Relaxed structures from a DFT study of cubic SrTiO3 (Pm-3m) with Hf on 3.7% of the Ti sites (6.2×10²⁰ cm⁻³); periodic array of neutral dopants, at the undoped r2SCAN lattice

They can include metastable forms, forms that only their symmetry keeps from distorting, and reference structures, such as a clean host or a free molecule. Many lattices were held, and may come from another functional.

A doped cell (1 Hf, 81 O, 27 Sr and 26 Ti atoms), relaxed in r2SCAN on the undoped crystal's lattice:
135
Lattice="11.72 0 0 0 11.72 0 0 0 11.72" pbc="T T T"
Sr 7.813 7.813 0.003
Hf 1.953 1.953 1.953
O 3.974 1.953 1.953
Ti 5.882 1.953 1.953
O 7.813 1.953 1.953
Ti 9.745 1.953 1.953
O 11.652 1.953 1.953
O 5.876 3.914 1.953
O 9.75 3.914 1.953
O 1.953 3.974 1.953
Ti 1.953 5.882 1.953
O 3.914 5.876 1.953
Ti 5.863 5.863 1.953
O 7.813 5.87 1.953
Ti 9.763 5.863 1.953
O 11.713 5.876 1.953
O 1.953 7.813 1.953
O 5.87 7.813 1.953
O 9.756 7.813 1.953
Ti 1.953 9.745 1.953
O 3.914 9.75 1.953
Ti 5.863 9.763 1.953
O 7.813 9.756 1.953
Ti 9.763 9.763 1.953
O 11.713 9.75 1.953
O 1.953 11.652 1.953
O 5.876 11.713 1.953
O 9.75 11.713 1.953
O 5.876 1.953 3.914
O 9.75 1.953 3.914
Sr 3.934 3.934 3.934
Sr 7.813 3.91 3.91
Sr 11.693 3.934 3.934
O 1.953 5.876 3.914
O 5.861 5.861 3.91
O 9.766 5.861 3.91
Sr 3.91 7.813 3.91
Sr 7.813 7.813 3.904
Sr 11.716 7.813 3.91
O 1.953 9.75 3.914
O 5.861 9.766 3.91
O 9.766 9.766 3.91
Sr 3.934 11.693 3.934
Sr 7.813 11.716 3.91
Sr 11.693 11.693 3.934
O 1.953 1.953 3.974
Ti 1.953 1.953 5.882
O 3.914 1.953 5.876
Ti 5.863 1.953 5.863
O 7.813 1.953 5.87
Ti 9.763 1.953 5.863
O 11.713 1.953 5.876
O 1.953 3.914 5.876
O 5.861 3.91 5.861
O 9.766 3.91 5.861
Ti 1.953 5.863 5.863
O 3.91 5.861 5.861
Ti 5.863 5.863 5.863
O 7.813 5.862 5.862
Ti 9.763 5.863 5.863
O 11.716 5.861 5.861
O 1.953 7.813 5.87
O 5.862 7.813 5.862
O 9.765 7.813 5.862
Ti 1.953 9.763 5.863
O 3.91 9.766 5.861
Ti 5.863 9.763 5.863
O 7.813 9.765 5.862
Ti 9.763 9.763 5.863
O 11.716 9.766 5.861
O 1.953 11.713 5.876
O 5.861 11.716 5.861
O 9.766 11.716 5.861
Sr 7.813 0.003 7.813
O 1.953 1.953 7.813
O 5.87 1.953 7.813
O 9.756 1.953 7.813
Sr 3.91 3.91 7.813
Sr 7.813 3.904 7.813
Sr 11.716 3.91 7.813
O 1.953 5.87 7.813
O 5.862 5.862 7.813
O 9.765 5.862 7.813
Sr 0.003 7.813 7.813
Sr 3.904 7.813 7.813
Sr 7.813 7.813 7.813
O 1.953 9.756 7.813
O 5.862 9.765 7.813
O 9.765 9.765 7.813
Sr 3.91 11.716 7.813
Sr 11.716 11.716 7.813
Ti 1.953 1.953 9.745
O 3.914 1.953 9.75
Ti 5.863 1.953 9.763
O 7.813 1.953 9.756
Ti 9.763 1.953 9.763
O 11.713 1.953 9.75
O 1.953 3.914 9.75
O 5.861 3.91 9.766
O 9.766 3.91 9.766
Ti 1.953 5.863 9.763
O 3.91 5.861 9.766
Ti 5.863 5.863 9.763
O 7.813 5.862 9.765
Ti 9.763 5.863 9.763
O 11.716 5.861 9.766
O 1.953 7.813 9.756
O 5.862 7.813 9.765
O 9.765 7.813 9.765
Ti 1.953 9.763 9.763
O 3.91 9.766 9.766
Ti 5.863 9.763 9.763
O 7.813 9.765 9.765
Ti 9.763 9.763 9.763
O 11.716 9.766 9.766
O 1.953 11.713 9.75
O 5.861 11.716 9.766
O 9.766 11.716 9.766
O 1.953 1.953 11.652
O 5.876 1.953 11.713
O 9.75 1.953 11.713
Sr 3.934 3.934 11.693
Sr 7.813 3.91 11.716
Sr 11.693 3.934 11.693
O 1.953 5.876 11.713
O 5.861 5.861 11.716
O 9.766 5.861 11.716
Sr 3.91 7.813 11.716
Sr 11.716 7.813 11.716
O 1.953 9.75 11.713
O 5.861 9.766 11.716
O 9.766 9.766 11.716
Sr 3.934 11.693 11.693
Sr 7.813 11.716 11.716
Sr 11.693 11.693 11.693
